Calculated properties

Ir5CoNi2 (I4/mmm)
functional: MS2
net magnetic moment μ: 0.59 μB/atom

MnCoPt2Ni2 (P2/m, #10)
functional: PBEsol
net magnetic moment μ: 1.11 μB/atom

Fe2AlB2 MAB phase, +1.8% [100]/[001] shear strain
functional: TASK
net magnetic moment μ: 0.63 μB/atom
measured: unstrained Fe2AlB2 (orthorhombic Fe2AlB2 type, Cmmm): saturation moment per atom 0.5 μB (powder, SQUID magnetometry)

WFeNi6 (P4/mmm, #123), under 2.5 GPa
functional: PBEsol
net magnetic moment μ: 0.57 μB/atom

CrRh2Se4 (C2/m, #12), parallel spin alignment
functional: LDA
net magnetic moment μ: 0.34 μB/atom

Co3Pt2 (P-3m1, #164), in the Co3Ni2 lattice
functional: BEEF-vdW
net magnetic moment μ: 0.99 μB/atom

Ni2ZrSnO6 (R3, #146), FM
functional: PBEsol+SOC
net magnetic moment μ: 0.40 μB/atom

TlCrF6 (R-3, #148)
functional: HSE06
net magnetic moment μ: 0.38 μB/atom

TiFe4Ir (F-43m, #216), tetrahedral magnetic structure
functional: LDA
net magnetic moment μ: 0.00 μB/atom

inverse Heusler Mn2CoGe (F-43m)
functional: PBEsol+SOC
remark: doubtful
net magnetic moment μ: 0.75 μB/atom
measured: saturation moment per atom 0.7475 μB (polycrystal, 5 K, SQUID)

RuAg3Co2 (P3m1, #156)
functional: rSCAN
net magnetic moment μ: 0.87 μB/atom

RuFeP2 (P21/m, #11), (001) in-plane biaxial strain of +0.5%
functional: PBEsol
net magnetic moment μ: 0.06 μB/atom

La2ScFeO6 (P-6m2, #187)
functional: HSE06
net magnetic moment μ: 0.50 μB/atom

V2PSe2 (R-3m, #166), in the Ti2PSe2 lattice
functional: HLE17
net magnetic moment μ: 0.64 μB/atom

MnFeCo3Ni3 (Cccm, #66), (001) in-plane biaxial strain of -1%
functional: PBEsol
net magnetic moment μ: 1.35 μB/atom

VTaCoSi2 (I-4m2, #119)
functional: r2SCAN
net magnetic moment μ: 0.83 μB/atom

TiVO4 (Pmn21, #31), in the VWO4 lattice
functional: PBEsol
net magnetic moment μ: 0.17 μB/atom

Mn4Pt2CuAg (C222, #21), (001) in-plane biaxial strain of +3%
functional: HISS
remark: doubtful: the result may have an error that comes from the set-up or the analysis
net magnetic moment μ: 0.03 μB/atom

Co3Pd5 (P2/m)
functional: HSE06
remark: not the ground state
net magnetic moment μ: 0.00 μB/atom

CaCoF5 (C2/m, #12)
functional: PBEsol
net magnetic moment μ: 0.00 μB/atom

Co4ZnSi3 (R3)
functional: r2SCAN
net magnetic moment μ: 0.27 μB/atom

rokühnite (H4FeO2Cl2)
functional: r2SCAN+rVV10
net magnetic moment μ: 0.44 μB/atom
measured: saturation moment per atom 0.4722 μB (in a saturating field, 4 K, static-field magnetization)

Na2MnF6 (P-31m, #162), FM
functional: HSE06
net magnetic moment μ: 0.33 μB/atom

SnV2S6 (C2/m, #12), spins antiparallel between neighbouring (010) planes
functional: OFR2
net magnetic moment μ: 0.00 μB/atom

YbMnSb2 (P4/nmm, #129), parallel spin alignment
functional: MS-B86bl
remark: 4f moments left out
net magnetic moment μ: 0.94 μB/atom

Rb2NiF5 (P4/mmm, #123), spins antiparallel between neighbouring (100) planes
functional: r2SCAN
net magnetic moment μ: 0.00 μB/atom

ErIrSi3 (I4mm, #107), under uniaxial strain of -0.8% in the [001] direction
functional: r2SCAN
net magnetic moment μ: 0.52 μB/atom

Sr2Cu2Cr2TeS5 (Pm)
functional: r2SCAN
net magnetic moment μ: 0.50 μB/atom

TaFeCo4 (F-43m, #216)
functional: LDA
net magnetic moment μ: 0.96 μB/atom

Pt4CoNi (P4/nmm, #129)
functional: r2SCAN
net magnetic moment μ: 0.73 μB/atom

alpha-Fe2O3, under 10 GPa
functional: r2SCAN
remark: doubtful: the run may have ended in a false, metastable or unconverged electronic or spin state
net magnetic moment μ: 0.40 μB/atom
measured: Fe2O3 (α (hematite), R-3c) at ambient pressure: saturation moment per atom 0.002 μB (in a saturating field, along perpendicular to [111], weak ferromagnetic moment of canted antiferromagnet)

Fe6Co (R-3m)
functional: HSE06
net magnetic moment μ: 2.62 μB/atom